NaZnP (P63/mmc) (carriers: holes) was studied in a calculation of masses (PBEsol's bands fitted to HSE06's, with spin-orbit coupling), where its ⟨mh*⟩ (HSE06) equals 0.52 mₑ, its smallest principal hole effective mass (HSE06) equals 0.36 mₑ, its maximum effective mass of holes over all directions with the HSE06 hybrid functional equals 5.60 mₑ, its hole density-of-states effective mass (HSE06) equals 0.82 mₑ, its assured DOS mass md* for holes from HSE06 equals 0.82 mₑ and its HSE06 hole complexity factor equals 2.
Within a calculation of masses (PBEsol's bands fitted to HSE06's, with spin-orbit coupling), MoS2 (P63/mmc) is found to have a ⟨mh*⟩ (HSE06) of 0.62 mₑ, a HSE06 hole complexity factor of 1, a hole density-of-states effective mass (HSE06) of 0.62 mₑ, a smallest principal hole effective mass (HSE06) of 0.54 mₑ, a maximum effective mass of holes over all directions with the HSE06 hybrid functional of 0.86 mₑ and a minimum vertical separation between the two highest valence bands near the VBM (HSE06) of 0.72 eV. When it is measured, the hole mass is 0.8 m_e (2H, in the basal plane, 20 K, ARPES).
Within a calculation of masses (PBEsol's bands fitted to HSE06's, with spin-orbit coupling), 2H-WS₂ (carriers: holes) is found to have a ⟨mh*⟩ (HSE06) of 0.62 mₑ, a smallest principal hole effective mass (HSE06) of 0.59 mₑ, a maximum effective mass of holes over all directions with the HSE06 hybrid functional of 0.71 mₑ, a hole density-of-states effective mass (HSE06) of 0.62 mₑ, an assured DOS mass md* for holes from HSE06 of 0.62 mₑ and a HSE06 hole complexity factor of 1. Experiment gives WS2 (single layer, P63/mmc) a hole mass of 0.4 m_e (monolayer, film, 110 K, ARPES).
Within HSE06 with spin-orbit coupling where it matters, averaged at 300 K, Ba₆ZnSn₃Nb₂O₁₈ (I4/mmm, no. 139) (carriers: holes) is found to have a ⟨mh*⟩ (HSE06) of 0.70 mₑ.
Within HSE06 with spin-orbit coupling where it matters, averaged at 300 K, the calcium gallium nitride CaGa₂N₂ (P6₃/mmc, no. 194) is found to have a ⟨mh*⟩ (HSE06) of 0.41 mₑ.